DFT results

At the DFT (r2SCAN) level, tetragonal Y$_{2}$Ge$_{2}$O$_{7}$ (P4$_{1}$2$_{1}$2) shows a volume per atom of 13.1 Å^3/atom. Experiment gives it a volume of 13.01 Å³/atom (295 K, diffraction).

According to DFT (r2SCAN), Fe2Pd5 (I4/mmm) has a shear modulus of 64 GPa and a Young modulus of 172 GPa.

According to DFT (r2SCAN), cubic RuBe$_{4}$Zn (F$\bar{4}$3m) has a density of 5.90 g/cc, a formation energy with respect to competing phases of 83 meV/atom, a cohesive energy per atom of 4.03 eV/atom and a density of states at the Fermi level of 0.57 per eV per atom.

According to DFT (r2SCAN), a (110)-oriented cubic BaPtGa surface (P2$_{1}$3) has a surface energy σ of 0.68 J/m^2.

According to DFT (r2SCAN), a neutral Zr vacancy defect ($\mathrm{Vac_{Zr}}$) in tetragonal ZrCuAu (I4mm) has a change in total cell magnetization due to one vacancy of -1.48 μ_B.

At the r2SCAN+rVV10 level, monoclinic MnPS$_{3}$ (C2/m) shows a shear modulus of 19 GPa and a Young modulus of 48 GPa.

At the r2SCAN+rVV10 level, RaErAuTe3 (Cmcm) (remark: 4f moments left out) shows a magnetic moment per atom of 0.00 Bohr magnetons per atom.

According to r2SCAN+rVV10, orthorhombic Y$_{3}$GaTe$_{2}$ (Immm) has a density of 5.82 g/cc, a formation energy with respect to competing phases of 18 meV/atom, a cohesive energy per atom of 4.84 eV/atom and a density of states at the Fermi level of 0.25 per eV per atom.

According to DFT (r2SCAN), monoclinic Ga$_{2}$O$_{3}$ has a formation energy from the elements of -2.07 eV/atom. As measured, it has a formation enthalpy of -260.3 kcal/mol, or -2.258 eV/atom (β, 298 K).

According to r2SCANh, cubic SrTiO$_{3}$ has a calculated smallest direct band-gap energy E$_{g}$,dir of 3.47 eV, a calculated band-gap energy (incl. SOC) of 3.09 eV and a density of 5.15 g/cc. Experiment gives SrTiO3 (Pm-3m) a smallest direct gap of 3.75 eV (perovskite, ellipsometry), a band gap of 3.3 eV (perovskite) and a density of 5.12 g/cm³ (293 K).

At the DFT (r2SCAN) level, BaSnP (P4/nmm) shows a minimum anti-site pair energy of 1.67 eV.

At the r2SCAN+U level, triclinic Ba$_{8}$LuCr$_{7}$F$_{40}$ (P1) shows an incompressibility of 46 GPa.

According to DFT (r2SCAN), CsCl-type ZrOs has a volume per atom of 17.5 Å^3/atom. Experimentally, ZrOs (Pm-3m) has a volume of 17.37 Å³/atom (diffraction).

According to DFT (r2SCAN), triclinic Sc$_{7}$W$_{12}$MoO$_{48}$ (P1) has a shear modulus of 25 GPa and a Young modulus of 62 GPa.

According to DFT (r2SCAN), a single vanadium impurity atom in cubic Hf$_{6}$Al$_{2}$N (Fm$\bar{3}$m) has a vanadium heat of solution of 0.12 eV, a V solution enthalpy at saturation of 0.15 eV and a V-induced volume change per dopant atom of 0.3 Å^3.

At the r2SCAN+rVV10 level, hexagonal ZrTiAl (P6$_{3}$/mmc) shows a shear modulus of 70 GPa and a Young modulus of 175 GPa.

According to DFT (r2SCAN), AgCd (Pm-3m) has a density of 9.78 g/cc, a formation energy with respect to competing phases of -3 meV/atom, a cohesive energy per atom of 2.03 eV/atom and a density of states at the Fermi level of 0.25 per eV per atom.

At the r2SCAN+rVV10 level, the (001) surface of Cd2Sn2Sb3P (C2) shows a surface energy σ of 0.57 J/m^2.

At the r2SCAN+rVV10 level, tetragonal BaMg$_{4}$Si$_{3}$ (P4/mmm) shows a formation energy from the elements of -0.35 eV/atom.

According to hybrid DFT (HSE06), Ba3In2(PO4)4 (P21/c) has a volume per atom of 14.5 Å^3/atom.

According to r2SCAN+rVV10, tetragonal CuIn$_{3}$Sb$_{2}$Te$_{2}$ (P$\bar{4}$m2) has a volume per atom of 32.2 Å^3/atom.

At the HSE06+D3 level, triclinic In$_{3}$AsSe$_{6}$ (P$\bar{1}$) shows a calculated E$_{g}$ of 0.99 eV.

According to DFT (r2SCAN), rhombohedral Hf$_{12}$ZrN$_{7}$ (R$\bar{3}$) has an incompressibility of 187 GPa.

At the DFT (r2SCAN) level, the (11-1) surface of Ba3Te4O11 (P-1) shows a surface energy σ of 0.35 J/m^2.